DFT results

* Al3BS6 (Pc, monoclinic): DFT (r2SCAN) formation enthalpy -1.00 eV/atom
* Se6S2 (Fddd, orthorhombic): DFT (r2SCAN) formation enthalpy 0.01 eV/atom
* PbMgBaSb (P-3m1, trigonal): optB86b-vdW formation enthalpy -0.70 eV/atom
* BeTe (P6_3/mmc, hexagonal): HSE06+D3 formation enthalpy 0.03 eV/atom
* MgGeTeO6 (P312, trigonal): DFT (r2SCAN) formation enthalpy -1.62 eV/atom
* YSr3O4 (C2/m, monoclinic): r2SCAN+rVV10 formation enthalpy -3.05 eV/atom
* YSbTe4 (Pm, monoclinic): optB86b-vdW formation enthalpy -0.64 eV/atom
* CsBaVSe4 (Pnma): DFT (r2SCAN) formation enthalpy -1.50 eV/atom
* W4SiO12 (C2/c, monoclinic): r2SCAN+U formation enthalpy -2.21 eV/atom
* MgGa2SiN4 (I-42m): hybrid DFT (HSE06) formation enthalpy -0.88 eV/atom
* Pt4Cu2SiB2S10 (P222_1, orthorhombic): DFT (r2SCAN) formation enthalpy -0.51 eV/atom
* TiSnS3 (Pnma): rev-vdW-DF2 formation enthalpy -1.05 eV/atom
* TaCuCOF6 (P2_13, cubic): r2SCAN+U+rVV10 formation enthalpy -2.50 eV/atom
* ZnCd2HgSb4 (Pc, monoclinic): hybrid DFT (HSE06) formation enthalpy -0.07 eV/atom
* InRh2Sc (P6_3/mmc, hexagonal): DFT (r2SCAN) formation enthalpy -0.63 eV/atom
* MnP-type CrP, spin polarization neglected: DFT (r2SCAN) formation enthalpy -0.43 eV/atom [measured: CrP (Pnma): formation enthalpy = -124.2 kJ/mol (298.15 K, chemical vapour transport equilibria)]
* HfZr2Se6 (P-31m): r2SCAN+rVV10 formation enthalpy -1.56 eV/atom
* Zn(OH)2 (P212121): DFT (r2SCAN) formation enthalpy -1.28 eV/atom [measured: formation enthalpy = -153.5 kcal/mol (I, 298 K, stable form)]
* Cu3ThLaBaSb4 (P1, triclinic): r2SCAN+rVV10 formation enthalpy -0.82 eV/atom
* PdCu3O3 (C2/c, monoclinic): r2SCAN+U formation enthalpy -0.66 eV/atom
* W2OsTe4 (P-1, triclinic): DFT (r2SCAN) formation enthalpy -0.15 eV/atom
* CoSbTe (P2_13, cubic): DFT (r2SCAN) formation enthalpy -0.14 eV/atom
* CrMn4Cu2Al5Si6 (P4mm): DFT (r2SCAN) formation enthalpy -0.26 eV/atom
* MoNF (Pc, monoclinic): DFT (r2SCAN) formation enthalpy -1.13 eV/atom
* Cs3NaHf2O6 (Ima2): DFT (r2SCAN) formation enthalpy -2.65 eV/atom
* BiIn2K2Sb (P4/nmm, tetragonal): r2SCAN+rVV10 formation enthalpy -0.39 eV/atom
* Al6Mn6Si5 (I4/mmm, tetragonal): r2SCAN+rVV10 formation enthalpy -0.30 eV/atom
* V3KSi2O9 (P6_3/mmc, hexagonal): r2SCAN+U formation enthalpy -2.75 eV/atom
* Bi2O2(TeO3) (Cmc21): hybrid DFT (HSE06) formation enthalpy -1.06 eV/atom
* Pr3Ca2As4Br (R-3m, rhombohedral): r2SCAN+rVV10 formation enthalpy -1.78 eV/atom
* Re2W2PbO12 (Fmmm, orthorhombic): DFT (r2SCAN) formation enthalpy -1.93 eV/atom
* Cu5AgAl6Si11P20Se4 (P1), no spin: hybrid DFT (HSE06) formation enthalpy -0.42 eV/atom